First-principles data

* InGaNAs [Pmm2], neutral V_As defect, 32-atom supercell, referenced to the pure elements: DFT-HSE06 (remark: doubtful: it includes the strain energy of another functional's geometry) defect formation enthalpy ΔH_f -0.1 eV
* TaW₃Se₈ [Imm2]: r2SCAN+D3(BJ) electronic density of states near the Fermi level (within about 0.4 eV) 0.266 states/eV per atom
* Cs₂TlAs [P2₁/m], (010) facet, thickness t = 9.9 Å: SCAN (remark: doubtful: it includes the strain energy of another functional's geometry) specific surface energy 0.2 J m⁻²
* LiNbO3-type MgTiO3 [R3c], Ir substituting for Ti, 12.5% Ir: DFT-HSE06 a-axis length 5.066 Å, c lattice constant 13.70 Å, average bond length at the dopant site (3 nearest neighbors) 1.988 Å, volume change per atom 0.278 %
* CuBS2 [I-42d], O substituting for S, 1 in 16: DFT-HSE06 calculated maximum gap around the Fermi energy 2.837 eV, calculated energy separation between the highest filled and lowest empty states 2.837 eV [experiment: CuBS2 (I-42d): optical gap = 3.61 eV (at an unstated temperature, by diffuse reflectance, on a powder)]
* TiCoCuAl [F4̄3m], Ni_Cu defect, substituted fraction x = 1/8: DFT-HSE06 substitution energy E_sub -1.0 eV
* A15 Mo3Ge [Pm-3n], Mg substituting for Ge, 1 in 8: DFT-r2SCAN a-axis length 4.942 Å, average bond length at the dopant site (12 nearest neighbors) 2.785 Å, volume change per atom 0.491 %
* CsAgSiAs₂ [C2/m]: DFT-HSE06 calculated maximum gap around the Fermi energy 1.230 eV, calculated energy separation between the highest filled and lowest empty states 1.230 eV